Computed values

Ga2Al6N6AsP (Cm, no. 8) (uniaxially strained by +1% along [100]) was studied in MACE-MPA-0 (machine-learned potential), where its energy relative to the unstrained cell equals 0.697 meV/atom and its uniaxial stress, positive in tension equals 1.712 GPa.
MnCo3Pt2Ni2 (P-4m2, no. 115) was studied in PBEsol, where its lattice constant a equals 3.632 Å, its lattice constant c equals 7.246 Å, its density equals 12.84 g/cm³ and its mean distance to the nearest neighbour equals 2.533 Å.
Pd6SiSb (P4/mmm, no. 123) (lattice fixed to that of Ni6SiSb) was studied in PBEsol, where its density of states within about 0.2 eV of the Fermi level equals 0.249 states/eV per atom.
Within HSE06, NaZrPO5 (C2/c, no. 15) ((001) biaxial strain, ε = +2.4%) is found to have a calculated band gap of 5.87 eV.
Sr2CaSe3 (Cmcm) (+3.38% shear strain between [001] and [010]) was studied in HSE06 (remark: doubtful), where its mean electron mass equals 0.53 m_e.
When C10H6F6N2O2 (P-1) is measured, the volume is 10.64 Å³/atom (294 K, diffraction). C10H6F6N2O2 (P-1, no. 2) was studied in rVV10, where its volume equals 9.9 Å³/atom.
Within PBEsol+SOC, TiFeNiAl (F-43m, no. 216) (remark: doubtful) is found to have a largest spin moment on one atom of 0.211 μB.
Within rev-vdW-DF2, ZrP2O6H2 (P-3m1, no. 164) ((0001) biaxial strain, ε = -1.6%) (remark: doubtful) is found to have a hole mass (harmonic mean over directions) of 1.850 m_e.
tetragonal SrSnO3 (I4/mcm) was studied in LDA, where its onset of strong absorption (10 per μm) equals 3.573 eV, its reflectance at 589 nm equals 14.04 %, its refractive index at 589 nm equals 2.199, its extinction coefficient at 589 nm equals 0.000, its refractive index at 193 nm equals 2.539 and its extinction coefficient at 193 nm equals 0.709.
O (Pnnm, no. 58) was studied in rev-vdW-DF2, where its calculated band gap equals 3.60 eV.
Ag2InSeS2 (Cc, no. 9) ((001) biaxial strain, ε = +2%) was studied in SOGGA (remark: doubtful: the average over energy may be far from the value at the Fermi level itself, and can even change the other way), where its density of states within about 0.4 eV of the Fermi level equals 0.485 states/eV per atom.
Within PET-OMat-S (machine-learned potential), RhCu11 (C2/m, no. 12) is found to have a volume of 12.1 Å³/atom.
Ag2HgGeSe4 (Pmn21, no. 31) ((001) biaxial strain, ε = +2%) was studied in PET-OMat-S (machine-learned potential), where its volume equals 28.2 Å³/atom.
Within PBEsol, Ba4Al6O12S (I-43m) is found to have a bulk modulus of 85 GPa.
CaSnS2 (P4/mmm, no. 123) was studied in rMS-RPBEl, where its energy relative to the P21/m structure equals -22.88 meV/atom.
Within rSCAN, Cs3ScF6 (Fm-3m, no. 225) (lattice fixed to that of Rb3ScF6) is found to have a calculated band gap of 7.49 eV.
Within SevenNet-0 (machine-learned potential), Cu2NiMoO6 (R3) is found to have a volume of 10.8 Å³/atom.
In the lab, Fe0.5Ni0.5 (alloy, Fm-3m) shows a saturation moment per atom of 1.69 μB (experimental value quoted from Swartzendruber et al.). NiFe (Pm-3m, no. 221) was studied in revTPSS, where its net moment equals 1.76 μB/atom.
Measurements on unstrained PbO2 (β, P42/mnm) find an optical gap of 1.7 eV. PbO2 (I41/amd, no. 141) ((100) biaxial strain, ε = +1%) was studied in HSEsol, where its calculated band gap equals 0.69 eV.
Within HSE06@PBE, ZnN2O6 (Pa-3, no. 205) is found to have a calculated smallest direct gap of 5.596 eV.
Within HSE06, TiNiPtCu (Pmmm) (at 6 GPa) is found to have a density of states within about 0.2 eV of the Fermi level of 0.535 states/eV per atom and a mean Fermi velocity of 3.814 10⁵ m/s.
Within HSE06, K4Au2PBi (Amm2, no. 38) (uniaxially strained by +1% along [100]) (remark: doubtful) is found to have a hole mass (harmonic mean over directions) of 1.090 m_e.
Ga4C3 (R-3m, no. 166) was studied in SOGGA (remark: doubtful: the gap is so narrow that the bands may be inverted), where its hole mass (harmonic mean over directions) equals 0.369 m_e.
Within r2SCAN+D3(BJ)-ATM+SOC, CIN (R3m, no. 160) (at 1 gigapascals) is found to have a calculated smallest direct gap of 4.410 eV.
CH3GeNO (Pnma) (at 6 GPa) was studied in HSE06+D3, where its longest distance from Ge to its first shell of neighbours equals 1.511 Å and its change in volume equals -26.41 %.
As measured, GaTe (C2/m) at ambient pressure has a volume of 29.94 Å³/atom (diffraction). hexagonal GaTe (P63/mmc) (at 6 GPa) was studied in rev-vdW-DF2, where its volume equals 26.5 Å³/atom.
Au2CdGeS4 (Pmn21, no. 31) was studied in r2SCAN-L (remark: doubtful: it includes the strain energy of another functional's geometry), where its energy of formation equals -0.31 eV/atom.
Within r2SCAN, Ag2HgSiO4 (I-4) is found to have a volume of 13.6 Å³/atom.
Within PBEsol, EuAgAl3 (I4mm, no. 107) is found to have an elastic constant C13 of 59.30 GPa, an elastic constant C33 of 108.7 GPa, an elastic constant C44 of 44.33 GPa, a largest spin moment on one atom of 6.684 μB, a Poisson's ratio (Hill average) of 0.278 and a longitudinal speed of sound in a polycrystal of 4.693 km/s.
Li3Cu7 (C2/m, no. 12) (lattice fixed to that of Au3Cu7) was studied in r2SCAN, where its mean distance to the nearest neighbour equals 2.590 Å and its mean distance from the Li site to its 12 nearest neighbours equals 2.679 Å.
Within PBEsol, La3Zr3Pd8 (R3, no. 146) is found to have a volume of 20.0 Å³/atom.
Within PBEsol, Ta2Pd3Pt3 (Pmmm, no. 47) is found to have a density of states within about 0.2 eV of the Fermi level of 0.351 states/eV per atom.